* Zr4PtAl intermetallic (I422, tetragonal): r2SCAN meta-GGA volume per atom 20.5 Å³ per atom
* Ga8Cd16Ag7NaS32 (Cm, monoclinic): r²SCANh volume per atom 23.5 Å³ per atom
* PdAl31Bi16P16 (C2): r²SCAN+rVV10 volume per atom 25.3 Å³ per atom
* calcium lead nitride Ca2PbN (P6_3/mmc, hexagonal), non-spin-polarized: r2SCAN meta-GGA volume per atom 23.1 Å³ per atom
* Ca8HfTi7Te8O48 (P312): HSEsol volume per atom 12.6 Å³ per atom
* Gd2FeNi intermetallic (P6_3/mmc, hexagonal): r2SCAN meta-GGA volume per atom 23.6 Å³ per atom
* barium magnesium ruthenium oxide Ba7MgRu16O48 (P31m, trigonal): r2SCAN meta-GGA volume per atom 14.8 Å³ per atom
* barium rhodium tantalum oxide Ba7RhTa16O48 (C2/m, monoclinic): r²SCANh volume per atom 15.1 Å³ per atom
* Ti2NCl2 (P-3m1): r2SCAN meta-GGA volume per atom 15.8 Å³ per atom
* barium vanadium oxide Ba2V3O9 (P2_1, monoclinic): HSE06 hybrid DFT volume per atom 15.1 Å³ per atom; vs experimental value: volume = 14.70 Å³/atom (diffraction)
* silver copper aluminum telluride AgCuAl2Te4 (I-4, tetragonal): r²SCAN+rVV10 volume per atom 28.6 Å³ per atom
* β-LiAsSe2: r2SCAN meta-GGA volume per atom 22.8 Å³ per atom; vs experimental value: volume = 21.74 Å³/atom (100 K, diffraction)